DFT results

Calculations on Ti_Ta (site 3 of 3) in rhombohedral HfTa3C3 (space group R3m) (1 in 12) with r2SCAN yield a substitution energy E_sub of -0.13 eV.
With HSE06, we obtain for a (100)-oriented surface of tetragonal Ti4CoCu3 (space group I4mm) (6.4 Å film) a DOS near EF (about ±0.2 eV) of 0.489 states/eV per atom.
With HSE06, we obtain for HfMn2O3 (space group P-62c) a volume per atom of 11.7 Å^3/atom.
With HSE06, we obtain for Pb substituting for Mg (12-fold site) in SrMg6Zn4 (space group P-6m2) (1 in 18) a DOS near EF (about ±0.4 eV) of 0.322 states/eV per atom.
With HSE06, we obtain for V_Pb^{×} (site 2 of 3) in rhombohedral MgPb3Se2Te2 (space group R3m) (32-atom cell, from the pure elements) (remark: doubtful: it includes the strain energy of another functional's geometry) a defect formation enthalpy ΔHf of 2.35 eV.
With PBEsol, we obtain for TmPd2Sn (space group Fm-3m) a volume per atom of 18.5 Å^3/atom. Measurements on it find a volume of 19.14 Å³/atom (diffraction).
With HISS, we obtain for a (110)-oriented surface of cubic RhCoZnSn (space group F-43m) (8.6 Å film) a DOS near EF (about ±0.2 eV) of 0.311 states/eV per atom, a spin polarization around the Fermi energy of -9.21 % and a highest spin moment of any atom of 1.853 μ_B.
Calculations on Na_Mg (site 1 of 2) in rhombohedral CsMgH3 (space group R-3m) (16.7% Na) with optB88-vdW (remark: doubtful: the moment doesn't fit the electron count, so bands are partly filled on this k-mesh) yield a total magnetic moment per cell of 0.691 μ_B and a highest spin moment of any atom of 0.062 μ_B.